Zn3TeS2 (Cc, No. 9)
functional: HSE06
computed direct band gap: 2.50 eV
crystallographic density D_x: 4.74 g/cm^3
signed distance to the hull of all other phases (positive above): 41 meV per atom

ordered ZnSnSb1.5As0.5 (C2, No. 5)
functional: HSE06
computed direct band gap: 0.46 eV

Ga2SiSe (I-42d, No. 122)
functional: HSE06
computed direct band gap: 1.84 eV
computed band gap with SOC: 1.67 eV

GeO2 (germanium(IV) oxide) (I-42d, No. 122)
functional: r2SCAN
computed direct band gap: 4.81 eV
experiment: GeO2 (rutile, P42/mnm): band gap 4.68 eV

Li2P2S6 (C2/m)
functional: HSE06
computed direct band gap: 3.20 eV

BiGaTeO6 (P312, No. 149)
functional: HSE06
computed direct band gap: 3.74 eV
computed band gap with SOC: 2.98 eV
experiment: band gap 3.49 eV (298 K, UV-vis diffuse reflectance)

In4SnSe8 (R3m, No. 160)
functional: HSEsol
computed direct band gap: 0.57 eV
computed band gap with SOC: 0.39 eV
crystallographic density D_x: 5.86 g/cm^3
signed distance to the hull of all other phases (positive above): 19 meV per atom

Sr2SnS4 (Pnma, No. 62)
functional: HSE06
computed direct band gap: 3.60 eV
computed band gap with SOC: 3.56 eV
crystallographic density D_x: 3.26 g/cm^3
signed distance to the hull of all other phases (positive above): -49 meV per atom
experiment: Sr2SnS4 (orthorhombic): density 3.66 g/cm³ (alternative orthorhombic cell, X-ray density)

La4Ti5Te3O24 (P1, No. 1)
functional: r²SCANh
computed direct band gap: 3.17 eV
computed band gap with SOC: 3.13 eV
crystallographic density D_x: 5.43 g/cm^3
signed distance to the hull of all other phases (positive above): 9 meV per atom

Cu2ZnSiTe3S (Cm)
functional: HSE06
computed direct band gap: 1.30 eV
computed band gap with SOC: 1.01 eV

Cu2GaAlTe2S2 (C2)
functional: HSE06
computed direct band gap: 1.56 eV
computed band gap with SOC: 1.43 eV

CaTa2O6 (calcium metatantalate) (Pbcn, No. 60)
functional: HSE06
computed direct band gap: 6.08 eV
computed band gap with SOC: 6.03 eV
crystallographic density D_x: 7.23 g/cm^3
signed distance to the hull of all other phases (positive above): 20 meV per atom
experiment: CaTa2O6 (phase not stated): band gap 4.0 eV

Tl2Se2S (Cmc2_1, No. 36)
functional: HSE06
computed direct band gap: 1.17 eV

GdHIF (R-3m)
functional: HSE06
computed direct band gap: 4.41 eV

Sr3Ga2O6 (Cmce, No. 64)
functional: HSE06
computed direct band gap: 3.23 eV

CdSnSbP (I2_12_12_1, No. 24)
functional: HSE06
computed direct band gap: 0.32 eV